| crystal | symmetry | case | theory | remark | result | experiment |
|---|---|---|---|---|---|---|
| magnesium oxide(001) | - | 12.6-Å-thick slab | HSEsol | - | VBM depth below vacuum 6.21 eV | MgO (Fm-3m): ionisation energy = 9.1 eV (UPS) |
| cobalt aluminide | R-3m | Co-site Ga, 1 of 16 replaced | MACE-MPA-0 (machine-learned potential) | - | substitution energy E_sub 0.34 eV | - |
| ZnMg7O8 | P2/m | neutral Mg vacancy (site 2 of 5), 32-atom simulation cell | WC | - | net spin magnetization integrated over the cell 2 μ_B; maximum site-projected spin moment 0.278 μ_B | - |
| Al4GaP5(11-20) | R3m | 7.8-Å-thick slab | DFT-HSE06 | - | calculated direct gap Eg,dir 2.340 eV | - |
| CdSnTe2(11-20) | R-3m | 8.7-Å-thick slab | DFT-PBEsol | - | VBM depth below vacuum 4.43 eV | - |
| Ag3Ca3AsP2 | P3 | neutral P vacancy (next to 6 Ag and 3 Ca), 27-atom simulation cell | DFT-PBEsol | - | average outward relaxation of the first-neighbor shell around the defect -0.056 Å; maximum atomic displacement in the host lattice 0.113 Å | - |
| AlGa4Sb5 | Imm2 | - | DFT-r2SCAN | - | E_form -0.23 eV per atom | - |
| Hg4Cd4Te3SSe4 | R3m | - | PET-OMAD-S (machine-learned potential) | - | cell volume per atom 30.2 A^3/atom | - |
| orthorhombic iron ditelluride | - | - | DFT-PBEsol | - | cell volume per atom 20.4 A^3/atom | volume = 21.44 Å³/atom (diffraction) |
| tetradymite Bi2Te2S | - | 2D sheet, 1L | r²SCAN+D3(BJ) | - | electron effective mass m* 0.11 m_e | - |
| rocksalt potassium fluoride(001) | - | 8.1-Å-thick slab | PBE+D3 | - | E_surf 0.33 J m-2 | - |
| In2ScGaAl4O12 | P1 | - | SevenNet-0 (machine-learned potential) | - | bulk modulus K 109 GPa | - |
| GaInSb2(010) | Cm | 5.7-Å-thick slab | DFT-PBEsol | - | vacuum work function 4.35 eV | - |
| PtAl2Th | Cmcm | - | DFT-r2SCAN | - | cell volume per atom 20.2 A^3/atom | - |
| orthorhombic GeS | Pnma | sheet, 2 layers | rev-vdW-DF2 | - | conduction band minimum below the vacuum level 3.68 eV | GeS (Pnma): electron affinity = 4.11 eV (photoemission ionisation energy minus band gap) |
| famatinite-type Cu3AsSe4 | - | As-site W, 1 of 4 replaced | DFT-PBEsol | - | density of states within about 0.4 eV of the Fermi energy 0.412 states/eV per atom | - |
| Ti4Ge3Si5 | C2 | Ge-site Sb (site 2 of 3), 1 of 9 replaced | PET-OMAD-S (machine-learned potential) | - | substitution energy E_sub 0.74 eV | - |
| GeCSi6 | R3 | - | DFT-PBEsol | doubtful: it includes the strain energy of another functional's geometry | mixing enthalpy with respect to R-3 GeSi3 and R-3 CSi3 135.9 meV atom⁻¹ | - |
| PtSnS4 | C2/m | - | PBE+D3(BJ) | doubtful | harmonic mean of the directional hole effective masses 0.598 m_e | - |
| palladium ditelluride(111) | Pa-3 | 11.4-Å-thick slab | DFT-HSE06 | - | vacuum work function 5.20 eV | - |
| Ga4PAs3 | R3m | neutral Ga vacancy (site 2 of 4), -0.5% biaxial strain in the (0001) plane (cubic {111}), 32-atom supercell | DFT-PBE | - | calculated largest energy gap near the Fermi level 0.358 eV; calculated occupied-unoccupied gap 0.000 eV | Ga4PAs3 (alloy, F-43m): band gap = 1.72 eV (film, photoluminescence) |
| In2AlGa3N6(10-10) | P31m | 14.8-Å-thick slab | optB88-vdW | - | conduction band minimum below the vacuum level 4.24 eV | - |
| Zr4CN3 | Pmmm | C-site Se, 1 of 4 replaced | DFT-r2SCAN | - | density of states within about 0.4 eV of the Fermi energy 0.315 states/eV per atom | - |
| tantalum disulfide | R-3m | 2D sheet, 4 layers thick | PBE+D3(BJ) | - | mean nearest-neighbour distance 2.467 Å; separation of the outermost nuclei along the surface normal 20.77 Å; average interlayer distance d 5.890 Å | - |
| PtNi(11-20) | R-3m | 5.4-Å-thick slab | DFT (LDA) | - | magnetic moment 0.57 μB/atom | - |
| BaScGa8 | C2/m | - | DFT-PBEsol | doubtful | density of states within about 0.2 eV of the Fermi energy 0.384 states/eV per atom | - |
| Zn2SSe | P-4m2 | neutral Zn vacancy, relative to the pure elements, supercell of 32 atoms | SevenNet-0 (machine-learned potential) | - | defect formation energy 2.57 eV | - |
| Bi2Si3O9 | P63/m | Bi-site Hf, 1 of 4 replaced | RPBE | - | maximum site-projected spin moment 0.666 μ_B | - |
| GaIn3O6 | R3 | In-site Sn (site 3 of 3), 1 of 12 replaced | DFT (LDA) | - | calculated largest energy gap near the Fermi level 1.201 eV; calculated occupied-unoccupied gap 0.000 eV | - |
| ReMoS4 | Cm | 2D sheet, 1L | PBE+D3(BJ) | - | mean nearest-neighbour distance 2.391 Å; separation of the outermost nuclei along the surface normal 3.306 Å; lattice parameter a 3.100 Å; unit-cell parameter b 5.490 Å | - |
| MoWO4 | P-6m2 | - | PBE+D3(BJ) | - | lattice parameter a 2.823 Å; c 9.998 Å | - |
| Si2CGe | P-4m2 | neutral C vacancy, relative to the pure elements, supercell of 32 atoms | DFT-PBE | doubtful: it includes the strain energy of another functional's geometry | defect formation energy 0.27 eV | - |